First-principles data

Ni3CoHf6Si6 in Cm by PET-OMat-S (machine-learned potential) (remark: without LO-TO splitting) -> top optical phonon 404 cm⁻¹
h-MgO by PBEsol (remark: without LO-TO splitting) -> top optical phonon 538 cm⁻¹ [experiment: MgO (rocksalt, Fm-3m): highest zone-centre phonon = 401 cm⁻¹ (powder, IR absorption)]
CoSe in P6_3/mmc by LDA (remark: without LO-TO splitting) -> top optical phonon 254 cm⁻¹
BN in Fmm2, +2% uniaxial strain along [010], other dimensions held by GFN1-xTB (tight binding) (remark: without LO-TO splitting) -> top optical phonon 1255 cm⁻¹ [experiment: unstrained BN (hexagonal, P63/mmc): highest zone-centre phonon = 1370 cm⁻¹ (Lorentz oscillator parameters from literature infrared data)]
ordered InSb0.25P0.75 in P-43m by GFN1-xTB (tight binding) (remark: without LO-TO splitting) -> top optical phonon 326 cm⁻¹
Na3AsSe4 in I-43m by PBEsol (remark: without LO-TO splitting) -> top optical phonon 279 cm⁻¹
TaInO4 in I4_1/amd by PET-OMAD-S (machine-learned potential) (remark: without LO-TO splitting) -> top optical phonon 875 cm⁻¹ [experiment: TaInO4 (P2/c): highest zone-centre phonon = 829 cm⁻¹ (powder, Raman scattering)]
ordered Mg0.25Zn0.75O in P3m1, +2.4% (11-20) biaxial strain by PET-OMat-S (machine-learned potential) (remark: without LO-TO splitting) -> top optical phonon 557 cm⁻¹
zinc-blende AlP, uniaxially strained by +2.4% along [110] by r2SCAN (remark: without LO-TO splitting) -> top optical phonon 438 cm⁻¹ [experiment: unstrained AlP (zincblende, F-43m): zone-centre TO phonon = 54.5 meV]
HfSnMg2O6 in R3 by MACE-MPA-0 (machine-learned potential) (remark: without LO-TO splitting) -> top optical phonon 644 cm⁻¹
rock-salt TiC by PW91 (remark: without LO-TO splitting) -> top optical phonon 511 cm⁻¹
GaCo2Nb in P4/mmm by PBE (remark: without LO-TO splitting) -> top optical phonon 245 cm⁻¹
Ti2SnO6 in C222 by MACE-MPA-0+D3(BJ) (machine-learned potential) (remark: without LO-TO splitting) -> top optical phonon 881 cm⁻¹
GeBi2Te4, isolated sheet, in-plane strain: +1.6%, biaxial by LDA (remark: without LO-TO splitting) -> top optical phonon 176 cm⁻¹
C15 HfZn2 in Fd-3m by PET-OMat-S (machine-learned potential) (remark: without LO-TO splitting) -> top optical phonon 275 cm⁻¹
SnZrO4 in Cmmm, constrained to the GeSnO4 lattice by PBE (remark: without LO-TO splitting) -> top optical phonon 898 cm⁻¹
Na2Cd3Te4 in P-43m, on the lattice of Na2Mg3Te4 by LDA (remark: without LO-TO splitting) -> top optical phonon 235 cm⁻¹
SnPbO2 in P4/nmm, -0.8% (001) biaxial strain by PBE+D3(BJ) (remark: without LO-TO splitting) -> top optical phonon 490 cm⁻¹
AlCd in Fd-3m by LDA (remark: without LO-TO splitting) -> top optical phonon 177 cm⁻¹
Ag2SbPS4 in C2/m by PET-OMAD-S (machine-learned potential) (remark: without LO-TO splitting) -> top optical phonon 298 cm⁻¹
ZrSiS in P4/nmm, -2.4% (001) biaxial strain by PBE (remark: without LO-TO splitting) -> top optical phonon 383 cm⁻¹ [experiment: unstrained ZrSiS (tetragonal PbFCl-type, P4/nmm): highest zone-centre phonon = 347 cm⁻¹ (single crystal, 300 K, Raman spectroscopy)]
Hg3Cd2Se3Te2 in R3m by Stillinger-Weber (force field) (remark: without LO-TO splitting) -> top optical phonon 241 cm⁻¹
ordered AlP0.5Sb0.5 in R3m, +1.6% (0001) biaxial strain by PBEsol (remark: without LO-TO splitting) -> top optical phonon 409 cm⁻¹
Sn2GeSiN4 in Pmc2_1 by PET-OMat-S (machine-learned potential) (remark: without LO-TO splitting) -> top optical phonon 888 cm⁻¹